Calculated properties

When CoNi in P$\bar{3}$m1 is calculated with DFT-PBEsol, the magnetic moment is 1.12 Bohr magnetons per atom. As measured, CoNi (alloy, Fm-3m) has a saturation moment per atom of 1.235 μB (magnetic induction). We ran DFT-PBEsol on Fe$_{3}$Al in I4/mmm (in the ferromagnetic phase) and found that its magnetic moment is 1.44 Bohr magnetons per atom. As measured, Fe3Al (Fm-3m) has a saturation moment per atom of 1.3 μB. When Ta4Co7Ag in R-3m (-3% uniaxial strain along [1-100]) is calculated with r²SCAN+rVV10, the magnetic moment is 0.92 Bohr magnetons per atom. We ran MS1 on BaAg$_{2}$CuF$_{8}$ in I$\bar{4}$ and found that its magnetic moment is 0.08 Bohr magnetons per atom.